DFT results

Within HSE06@PBE, an alpha-cristobalite silica(001) slab (8.6-Å-thick slab) is found to have a calculated band gap of 5.6 eV. In experiments on bulk SiO2 (quartz, P3121), the band gap is 9.0 eV (approximate).

Within PBE+D3(BJ), a 2D form of epsilon-indium monoselenide (P-6m2) (layer number N = 1) is found to have a calculated band gap of 1.6 eV. As measured, InSe (P-6m2) has an optical gap of 1.9 eV (film, 2 layers, 300 K, photoluminescence).

triclinic GaAgBeS3 (P-1) was studied in DFT-PBE, where its calculated band gap equals 2.1 eV.

A (100)-oriented film of ScYN2 (film thickness ~8 Å, {110}-oriented with respect to the parent cubic axes, La in place of the outermost Y) was studied in DFT-HSE06, where its calculated band gap equals 0.4 eV.

Within DFT-PBEsol, a rock-salt strontium oxide(001) slab (Fm-3m) (12.8-Å-thick slab) is found to have a calculated band gap of 2.6 eV. When bulk SrO (rocksalt, Fm-3m) is measured, the band gap is 6.1 eV (powder, O K-edge XES and XAS).

Within DFT-HSE06, a (10-10)-oriented film of zinc sulphide (ZnS) (ca. 10 Å thick) is found to have a calculated band gap of 3.5 eV.

Within DFT-PBE, an orthorhombic W2Al(001) slab (Fmmm) (19.6-Å-thick slab) is found to have a calculated band gap of 0.0 eV.

a trigonal AlIn2P2As(11-20) slab (P3m1) (8.2-Å-thick slab) was studied in HSEsol, where its calculated band gap equals 1.9 eV.